DFT results

[GGA-PBE] L12-ordered Fe3Pt, -2% uniaxial strain along [001]: total magnetic moment per atom = 2.01 μB per atom [expt.: unstrained Fe0.75Pt0.25 (alloy, Fm-3m): saturation moment per atom = 2.02 μB (experiment)]
[GGA-PBE] orthorhombic Ho6Ni2Ga (Immm, No. 71): a-axis length = 9.197 Å, lattice constant b = 9.512 Å, c lattice constant = 9.904 Å